rhombohedral Ta2Nb3Ti2 (space group R-3m) by r²SCAN → volume per atom 17.7 Å³ per atom
orthorhombic V11Fe (space group Immm) by PET-OMat-S (machine-learned potential) → volume per atom 13.1 Å³ per atom
monoclinic In2Ga2ZnCuO8 (space group Pm), +1% uniaxial strain along [010] by PET-OMat-S (machine-learned potential) → volume per atom 12.1 Å³ per atom
cubic VFeCoGa (space group F-43m), -1.6% uniaxial strain along [001] by GGA-PBEsol → volume per atom 11.3 Å³ per atom
rhombohedral BaLi4As2 (space group R-3m) by r2SCAN+rVV10 → volume per atom 20.5 Å³ per atom
BiInOS2 (space group P4/nmm) by rev-vdW-DF2 → volume per atom 20.0 Å³ per atom
zinc silicate phase II, at 7.5 GPa by rigid-ion Morse (force field) (remark: doubtful: it relaxed to a cell whose proportions differ from the given one's by over 8%) → volume per atom 10.7 Å³ per atom; vs expt.: Zn2SiO4 (R-3) at ambient pressure: volume 12.52 Å³/atom (diffraction)
rhombohedral La5SeP4 (space group R-3m) by r2SCAN+rVV10 → volume per atom 27.8 Å³ per atom
PbGe2SSe2 (space group Imm2), at 6 GPa by r²SCAN → volume per atom 22.1 Å³ per atom
B2AsP (space group P-4m2) by HSE → volume per atom 12.5 Å³ per atom
trigonal PbLa2Se3 (space group P-3m1) by vdW-DF3-opt2 → volume per atom 28.6 Å³ per atom
triclinic C10H5Cl2NO2 (space group P-1), at 3 GPa by rVV10 → volume per atom 9.8 Å³ per atom; vs expt.: C10H5Cl2NO2 (P-1) at ambient pressure: volume 11.82 Å³/atom (173 K, diffraction)
MoNi3 (space group Pmmn), +2.4% biaxial strain in the (001) plane by GGA-PBEsol → volume per atom 11.8 Å³ per atom; vs expt.: unstrained MoNi3 (Pmmn): volume 11.90 Å³/atom (diffraction)
triclinic C22H12N2O2S (space group P-1), at 2 GPa by PET-OMat-S+D3(BJ) (machine-learned potential) → volume per atom 8.7 Å³ per atom; vs expt.: C22H12N2O2S (P-1) at ambient pressure: volume 10.21 Å³/atom (173 K, diffraction)
Co2Pt7 (space group Fmmm) by r²SCAN → volume per atom 14.5 Å³ per atom
tetragonal Pr2Zr2O5S2 (space group I4/mmm), +3% biaxial strain in the (001) plane by MS-PBEl → volume per atom 18.3 Å³ per atom
hexagonal ZrGe2 (zirconium digermanide) (space group P6_222) by r2SCAN+SOC → volume per atom 18.1 Å³ per atom; vs expt.: ZrGe2 (Cmcm): volume 17.78 Å³/atom (diffraction)
tetragonal Li3MgIn4 (space group P-4m2) by r²SCAN → volume per atom 21.1 Å³ per atom
NbMo3Co3 (space group P-6m2), -2.25% uniaxial strain along [11-20] by r²SCAN → volume per atom 13.3 Å³ per atom
CsRb3P2Br10 (space group Pmm2) by GGA-PBEsol → volume per atom 35.2 Å³ per atom
GeSe3 (space group P21/m) by r2SCAN+rVV10 → volume per atom 24.7 Å³ per atom
tetragonal Hf4CP (space group I4_1md) by GGA-PBEsol → volume per atom 18.3 Å³ per atom
trigonal Sn2PtS3Se3 (space group P3m1), +1.6% biaxial strain in the (0001) plane by MACE-MPA-0+D3(BJ) (machine-learned potential) → volume per atom 23.0 Å³ per atom
orthorhombic K2CdGe (space group Cmcm) by SevenNet-0 (machine-learned potential) → volume per atom 34.4 Å³ per atom